AlC2Hf7N2 (space group Pmm2, orthorhombic), at 4 GPa
functional: BEEF-vdW
N(E) within ~0.4 eV of E_F: 0.487 states/eV per atom

Ru2NiSn (space group P4/mmm)
functional: HSE06
heat of formation: 0.1 eV/atom

Cr3FeS4 (space group I-42m, tetragonal)
functional: TM
N(E) within ~0.2 eV of E_F: 0.881 states/eV per atom
near-E_F spin polarization: 34.13 %
maximum local spin moment: 3.040 Bohr magnetons

MnRhZn6 (space group Fm-3m)
functional: MACE-MPA-0 (machine-learned potential)
longitudinal sound velocity v_l (polycrystalline): 4.613 km s⁻¹
shear sound speed (polycrystalline): 2.380 km s⁻¹
Debye temperature (elastic): 329.1 K

Al2Ga3P2Sb3 (space group I-4m2, tetragonal)
functional: r2SCAN
volume: 25 Å3/atom

N4S3SeSr10 (space group P1, triclinic)
functional: r²SCAN+D3(BJ)
m_h* (harmonic average over directions): 2.006 m_0

C5H10N2NiO8 (space group P-1, triclinic), at 4 GPa
functional: HSE06
maximum local spin moment: 1.748 Bohr magnetons

Au2ClI5Na4 (space group C2/m, monoclinic)
functional: PBEsol
volume: 30 Å3/atom

Ag2F8Sr (space group I422, tetragonal)
functional: r2SCAN
strong optical absorption onset E_onset at 10 μm⁻¹: 3.459 eV
n(589 nm): 1.932
optical extinction coefficient at a wavelength of 589 nm: 0.016
n(193 nm): 0.951
optical extinction coefficient at a wavelength of 193 nm: 0.010

Au5Sn (space group R32, rhombohedral), +3% biaxial strain in the (0001) plane
functional: r2SCAN
average of the two in-plane principal stresses (tension taken as positive): 3.031 GPa

SbO2 (space group I41/amd)
functional: TPSS
volume: 16 Å3/atom
experiment: SbO2 (Pna21): volume 12.81 Å³/atom (diffraction)

AlAuSeTe (space group P4mm, tetragonal), at 8 GPa
functional: MACE-MPA-0 (machine-learned potential)
volume: 21 Å3/atom

Zr3S4Te2 (space group P3m1), at 6 GPa
functional: r²SCAN+D3(BJ)
N(E) within ~0.2 eV of E_F: 0.236 states/eV per atom

Au2InAlSSe3 (space group P1)
functional: PET-OMAD-S (machine-learned potential)
volume: 24 Å3/atom

CaAg2S2 (space group P-3m1), at 10 GPa
functional: r2SCAN
CBM effective mass: 0.22 m_0

MnHfSb2 (space group P-3m1)
functional: SCAN
total magnetic moment per atom: 1.1 μ_B/atom

Ag2HfO6Te (space group Fm-3m, cubic)
functional: PBEsol
volume: 12 Å3/atom

Co4MoRhRuTa (space group Amm2, orthorhombic), +1.5% uniaxial strain along [100]
functional: HISS
computed E_g: 0.0 eV

Bi2Te3 (space group P-3m1, trigonal), +2% biaxial strain in the (0001) plane
functional: PET-OMAD-S+D3(BJ) (machine-learned potential)
volume: 33 Å3/atom
experiment: unstrained Bi2Te3 (R-3m): volume 33.87 Å³/atom (diffraction)

BaFeP2Pd (space group F222, orthorhombic)
functional: optB88-vdW
N(E) within ~0.4 eV of E_F: 0.615 states/eV per atom
maximum local spin moment: 1.679 Bohr magnetons

O5Pr2S2Ti2 (space group I4/mmm, tetragonal)
functional: r2SCAN
maximum local spin moment: 1.837 Bohr magnetons

NiPdSi4Ti2 (space group Pm, monoclinic)
functional: BEEF-vdW
heat of formation: -0.5 eV/atom

AlGaMn2 (space group P4/mmm, tetragonal)
functional: LDA
remark: doubtful: it relaxed to a cell whose proportions differ from the given one's by over 8%
heat of formation: -0.1 eV/atom

CHf2N4 (space group P-3m1, trigonal)
functional: HSE06
computed E_g: 3.5 eV

C14H4S12 (space group P-1), -2% biaxial strain in the (001) plane
functional: rVV10
computed E_g: 0.9 eV

S3SeVZr (space group Pm, monoclinic), -1.5% uniaxial strain along [010]
functional: MS-B86bl
N(E) within ~0.2 eV of E_F: 0.318 states/eV per atom
near-E_F spin polarization: 76.24 %
maximum local spin moment: 1.307 Bohr magnetons

wolframite-type O4ScTa (space group P2/c, monoclinic), -1.2% uniaxial strain along [010]
functional: TM
m_h* (harmonic average over directions): 2.874 m_0

C4H7BrINTe2 (space group Cc, monoclinic), at 3 GPa
functional: HSE06
volume: 14 Å3/atom

Cu14MnSn (space group P4/mmm, tetragonal)
functional: optB88-vdW
remark: doubtful: it includes the strain energy of another functional's geometry
heat of formation: 0.1 eV/atom

AlCoFe6 (space group P4/mmm, tetragonal)
functional: PBEsol+DMFT
largest persistent d-electron local moment in the paramagnet: 2.109 Bohr magnetons
maximum equal-time d-shell moment: 2.479 Bohr magnetons

Al2Ir3Rh3 (space group Pmmm, orthorhombic)
functional: MACE-MPA-0 (machine-learned potential)
remark: without LO-TO splitting
highest phonon wavenumber at q = 0 (without LO–TO splitting): 239 1/cm

Al4CoPtRh2 (space group R-3m, rhombohedral)
functional: MACE-MPA-0 (machine-learned potential)
remark: without LO-TO splitting
highest phonon wavenumber at q = 0 (without LO–TO splitting): 319 1/cm